SnGeP2 in R3m was studied in PBE+D3(BJ), where its density equals 4.008 g/cm³, its mean distance to the nearest neighbour equals 2.396 Å, its lattice constant a equals 3.754 Å, its lattice constant c equals 25.80 Å and its mean distance from the Sn site to its 3 nearest neighbours equals 2.571 Å.

A freestanding sheet of stannous telluride was studied in HSE06@PBE, where its calculated band gap equals 1.0 eV.

Within DFT (r2SCAN), 14H-SiC in P3m1 (-1.6% uniaxial strain along [1-100]) is found to have a lattice constant a of 3.044 Å, a lattice constant c of 35.27 Å, a density of 3.262 g/cm³, a mean distance to the nearest neighbour of 1.868 Å, a shortest distance from C to its first shell of neighbours of 1.868 Å and a longest distance from C to its first shell of neighbours of 1.891 Å. In the lab, unstrained SiC (P3m1) shows a = 3.08, c = 35.277 Å (diffraction). In the lab, unstrained SiC (phase not stated) shows a density of 3.2 g/cm³ (fibre).

InGa3Al2N6 in Cm (biaxial ε_∥ = -3%, (001) plane) was studied in DFT (LDA), where its volume equals 11 Å³/atom.